Task: estimate the r2SCAN meta-GGA result for the (001) surface plane of ordered Ge0.2Si0.8 (space group I41/amd) (6.8 Å film, hydrogen-capped).
Answer: theoretical direct band gap 1.848 eV

Task: estimate the r2SCAN+D3(BJ)-ATM result for the (100) surface plane of AgCd2AlSe4 (space group I-42m) (12.0 Å film).
Answer: theoretical direct band gap 1.449 eV

Q: What does HSE06 hybrid DFT give for Cu2SiS2Se (space group Imm2)?
A: The theoretical direct band gap is 1.407 eV.

Q: What does HSE06 hybrid DFT give for the (010) surface plane of BaScAuSe3 (space group P21/m) (8.1 Å film)?
A: The theoretical direct band gap is 2.544 eV.

Q: What does r2SCAN meta-GGA give for the (100) surface plane of CsPbBr3 (space group Cmcm) (8.9 Å film)?
A: The theoretical direct band gap is 3.088 eV.

In experiments on GaAs0.5Sb0.5 (alloy, F-43m), the band gap is 0.81 eV.
Task: estimate the TASK result for Ga2AsSb (space group I-42d).
Answer: theoretical direct band gap 0.987 eV

Task: estimate the r2SCAN+rVV10 result for the (100) surface of Cs2OsO2Cl4 (space group I4/mmm) (14.4 Å film).
Answer: theoretical direct band gap 1.638 eV

Experiment gives bulk SiP2 (orthorhombic layered, Pnma) a smallest direct gap of 2.26 eV (polarisation-resolved reflectance contrast).
Task: estimate the HSE06+D3(BJ) result for a sheet of orthorhombic SiP2 (space group Pnma) (1 layer).
Answer: theoretical direct band gap 2.219 eV and directionally averaged hole effective mass (harmonic mean) 1.274 m_e

Q: What does HSE06 hybrid DFT give for the (100) surface plane of CaB2C2 (space group I4/mcm) (10.7 Å film)?
A: The theoretical direct band gap is 2.262 eV.

In the lab, bulk Zr0.5Ti0.5O2 (alloy, Pbcn) shows a band gap of 3.65 eV (diffuse reflectance at room temperature).
Task: estimate the HSE06 hybrid DFT result for the (001) surface plane of ordered Zr0.5Ti0.5O2 (space group C2/m) (7.2 Å film).
Answer: theoretical direct band gap 4.648 eV

Q: What does r2SCAN meta-GGA give for the (100) surface of YCuO3 (space group Pnma) (9.3 Å film)?
A: The theoretical direct band gap is 0.478 eV.

Task: estimate the HSE06 hybrid DFT result for RhSbS (space group P213).
Answer: theoretical direct band gap 1.875 eV